DFT results

With GGA-PBEsol, we obtain for 27R-CSi (R3m, rhombohedral) (-1.6% uniaxial strain along [1-100]) a hole effective mass (harmonic mean over directions) of 0.680 m0, an energy difference ΔE with respect to the unstrained lattice of 3.939 meV atom⁻¹ and a uniaxial stress (tension positive) of -7.569 GPa. Measurements on unstrained CSi (6H, P63mc) find a hole mass of 1 m_e.

Calculations on In2N3Y (C2/c, monoclinic) with DFT-LDA yield an electron effective mass of 0.13 m0.

With GGA-PBEsol, we obtain for AsGa6N5 (P31m, trigonal) (+2.4% biaxial strain in the (0001) plane) an energy difference ΔE with respect to the unstrained lattice of 14.66 meV atom⁻¹ and an average in-plane stress (σ_xx + σ_yy)/2 (tensile > 0) of 7.387 GPa.

Calculations on PbHg3SeTe3 (P4/mmm) with MACE-MPA-0 (machine-learned potential) yield a K_0 of 37 GPa.

With GGA-PBEsol, we obtain for Au3Sb4Sn2 (P-3m1, trigonal) a ⟨d_NN⟩ of 2.899 Å, an a of 4.719 Å, a c-axis length of 11.88 Å and a d_avg (Sb site to first-shell neighbours) of 3.113 Å.

Calculations on CuAu-ordered Ga0.5Al0.5As (+1% biaxial strain in the (001) plane) with SCAN yield a V/N of 23.1 Å³/atom.

Calculations on AsIn3P2 (P3m1, trigonal) with PW91 yield a calculated min. direct gap of 0.309 eV.

Calculations on ordered Ge0.5Si1.5C3 (Cm, monoclinic) (+2.4% biaxial strain in the (010) plane) with GGA-PBE yield a density of states within about 0.2 eV of the Fermi energy of 0.171 states/eV per atom, an energy difference ΔE with respect to the unstrained lattice of 11.03 meV atom⁻¹ and an average in-plane stress (σ_xx + σ_yy)/2 (tensile > 0) of 8.761 GPa.

With GGA-PBEsol, we obtain for FeCoPd2 (Fm-3m) (remark: without LO-TO splitting) a highest-frequency Γ mode without LO–TO splitting of 197 cm-1.

Calculations on MnNiBi2 (P-3m1) with GGA-PBE yield a ΔH_f of 0.11 eV/atom.

With WC, we obtain for a nanosheet of PtS2Se2Zr (+4.5% uniaxial strain along a shortest lattice vector) a hole effective mass (harmonic mean over directions) of 0.604 m0.

Calculations on ordered AlP0.5As0.5 (R3m, rhombohedral) with WC yield a ΔH_f of -0.53 eV/atom.

With RPBE, we obtain for ordered Sn0.75Ge0.25 (P3m1, trigonal) a ΔH_f of 0.05 eV/atom.

With PBE+D3(BJ), we obtain for clinoenstatite (MgSiO3) (P21/c) (+1.6% biaxial strain in the (010) plane) (remark: doubtful) a hole effective mass (harmonic mean over directions) of 6.452 m0.

Calculations on defect chalcopyrite CdGa2Se4 (+1% biaxial strain in the (110) plane) with r²SCAN yield a calculated min. direct gap of 1.854 eV. In experiments on unstrained CdGa2Se4 (I-4), the smallest direct gap is 2.43 eV (direct, optical absorption).

With DFT-LDA, we obtain for Bi2PbZn (P4/mmm, tetragonal) a V/N of 26.2 Å³/atom.

With PET-OMAD-S (machine-learned potential), we obtain for ZrSi5N8 (I-4) (remark: doubtful: the cell is unstable against strain in DFT) a second-order elastic constant C11 of 246.9 GPa, a second-order elastic constant C12 of 278.6 GPa, a second-order elastic constant C13 of 180.3 GPa, a second-order elastic constant C33 of 261.1 GPa and a second-order elastic constant C44 of 111.1 GPa.

Calculations on ordered Ta0.75Nb0.25C (C2/c, monoclinic) with MACE-MPA-0 (machine-learned potential) yield a K_0 of 372 GPa.

With MACE-MPA-0 (machine-learned potential), we obtain for BiHfNaO6Ti (F-43m, cubic) a lowest ω_opt(Γ) (< 0 if imaginary) of -241.2 cm-1.

With PW91, we obtain for Al2GaAs3 (P3m1) (remark: doubtful: it includes the strain energy of another functional's geometry) a ΔH_f of -0.46 eV/atom.

With GGA-PBEsol, we obtain for ordered Zr0.5Ti0.5 (Pm-3m, cubic) a V/N of 19.2 Å³/atom.

With GGA-PBEsol, we obtain for a nanosheet of GeSe (+6% uniaxial strain along a shortest lattice vector, other dimensions held) a conduction band minimum below the vacuum level of 3.84 eV.

With GGA-PBEsol, we obtain for YInF6 (P4/mmm) (+1.5% biaxial strain in the (110) plane, other dimensions held) an electron effective mass of 0.57 m0.

Calculations on Mn6CuAlC2 (P4/mmm) with GGA-PBEsol yield a net spin moment of 1.01 μB/atom.

Calculations on ordered Ge0.2Si0.8 (R3m, rhombohedral) (+1.12% shear strain between [11-20] and [1-100]) with GGA-PBEsol (remark: doubtful) yield an electron effective mass of 0.27 m0.

With DFT-LDA, we obtain for AlCu2InTe4 (I-4, tetragonal) a ΔH_f of -0.26 eV/atom.

Calculations on BaCl2 (P-62m, hexagonal) (-0.5% uniaxial strain along [11-20]) with DFT-LDA yield an electron effective mass of 0.56 m0.

Calculations on CGe3Si2Sn2 (Cm, monoclinic) (-1.5% biaxial strain in the (100) plane) with GGA-PBE yield a d_max from C to its first coordination shell of 2.311 Å and a relative change in the (100) interplanar spacing of 0.684 %.

With PBE+D3(BJ), we obtain for Bi4BrCl3O4 (Amm2, orthorhombic) (-3% biaxial strain in the (001) plane) (remark: doubtful) a hole effective mass (harmonic mean over directions) of 0.954 m0.

Calculations on Nd2O2Se (P-3m1, trigonal) with GGA-PBEsol (remark: not the ground state) yield a V/N of 18.4 Å³/atom. In experiments on Nd2O2Se (P-3m1), the volume is 19.12 Å³/atom (diffraction).

Calculations on S5SbTa (Pm, monoclinic) with GGA-PBE yield an average nearest-neighbor distance at the 6-coordinate Sb site of 3.014 Å.

Calculations on NbO8TaY2 (C2, monoclinic) (-1.5% uniaxial strain along [010]) with MACE-MPA-0 (machine-learned potential) yield a V/N of 12.6 Å³/atom.